Task: estimate the r2SCAN result for ordered Sn$_{0.25}$Ge$_{0.75}$Te (No. 8).
Answer: length of lattice vector a 7.828 Å, lattice parameter b 4.258 Å, cell length c 14.38 Å, calculated density 6.014 g cm⁻³, average nearest-neighbor distance 2.838 Å and β angle of the conventional unit cell 102.6 °

Task: estimate the PBE+D3(BJ) result for InGaSeTe (R3m) (-2% biaxial strain in the (0001) plane).
Answer: length of lattice vector a 3.970 Å, cell length c 25.41 Å, calculated density 5.619 g cm⁻³, average nearest-neighbor distance 2.622 Å, shortest Te–X distance (X in the first shell) 2.786 Å and maximum first-shell bond length around tellurium 2.786 Å

Task: estimate the PBEsol result for YLuO3 (R3c) (-1.5% uniaxial strain along [11-20]).
Answer: length of lattice vector a 5.688 Å, cell length c 14.89 Å, calculated density 7.526 g cm⁻³, average nearest-neighbor distance 2.175 Å, shortest Lu–X distance (X in the first shell) 2.160 Å and maximum first-shell bond length around lutetium 2.298 Å

Task: estimate the PBEsol result for O$_{6}$Pb$_{2}$SnZr (No. 99) (biaxially strained by +1% in the (110) plane).
Answer: length of lattice vector a 4.126 Å, cell length c 8.377 Å, calculated density 8.391 g cm⁻³, average nearest-neighbor distance 2.146 Å, shortest Pb–X distance (X in the first shell) 2.540 Å and maximum first-shell bond length around lead 2.581 Å

Task: estimate the PBEsol result for ordered Cd$_{0.25}$Zn$_{0.75}$S$_{0.75}$Te$_{0.125}$Se$_{0.125}$ (No. 6).
Answer: length of lattice vector a 6.841 Å, lattice parameter b 3.954 Å, cell length c 13.22 Å, calculated density 4.790 g cm⁻³, average nearest-neighbor distance 2.374 Å and β angle of the conventional unit cell 99.88 °

Q: What does PBEsol give for PdSi$_{4}$Ti$_{2}$Zr (No. 6)?
A: The length of lattice vector a is 5.061 Å, the lattice parameter b is 3.712 Å, the cell length c is 6.492 Å, the calculated density is 5.528 g cm⁻³, the average nearest-neighbor distance is 2.493 Å and the β angle of the conventional unit cell is 92.29 °.

Task: estimate the r2SCAN result for Cu$_{2}$In$_{3}$ (No. 12) (under 2.5 GPa pressure).
Answer: length of lattice vector a 5.580 Å, lattice parameter b 3.184 Å, cell length c 10.70 Å, calculated density 8.356 g cm⁻³, average nearest-neighbor distance 2.705 Å and shortest In–X distance (X in the first shell) 2.702 Å

Task: estimate the PBEsol result for Nb$_{2}$O$_{9}$Sr$_{3}$Ti (No. 164).
Answer: length of lattice vector a 5.625 Å, cell length c 6.896 Å, calculated density 5.630 g cm⁻³, average nearest-neighbor distance 2.145 Å, shortest O–X distance (X in the first shell) 1.972 Å and maximum first-shell bond length around oxygen 2.009 Å

Task: estimate the PBEsol result for MoFeGa (I4mm) (+3.6% uniaxial strain along [001]) (remark: doubtful).
Answer: length of lattice vector a 2.796 Å, cell length c 10.02 Å, calculated density 9.396 g cm⁻³, average nearest-neighbor distance 2.502 Å, shortest Ga–X distance (X in the first shell) 2.485 Å and maximum first-shell bond length around gallium 3.096 Å

Task: estimate the PBE result for Al$_{4}$C$_{4}$Zr (No. 164) (ε_[1$\bar{1}$00] = -3%, uniaxial).
Answer: length of lattice vector a 3.285 Å, cell length c 22.18 Å, calculated density 3.882 g cm⁻³, average nearest-neighbor distance 2.030 Å, shortest Al–X distance (X in the first shell) 1.930 Å and maximum first-shell bond length around aluminum 2.224 Å
Experiment gives unstrained Al4C4Zr (P-3m1) a = 3.325, c = 21.972 Å (X-ray powder diffraction).

Task: estimate the PBEsol result for ordered Hf$_{0.5}$Ti$_{0.5}$Ge (No. 38).
Answer: length of lattice vector a 7.459 Å, lattice parameter b 3.800 Å, cell length c 4.774 Å, calculated density 9.121 g cm⁻³, average nearest-neighbor distance 2.635 Å and shortest Ti–X distance (X in the first shell) 2.602 Å

Q: What does PBE give for HfTi3Si8 (C222)?
A: The length of lattice vector a is 4.871 Å, the lattice parameter b is 8.664 Å, the cell length c is 8.371 Å, the calculated density is 5.140 g cm⁻³ and the average nearest-neighbor distance is 2.569 Å.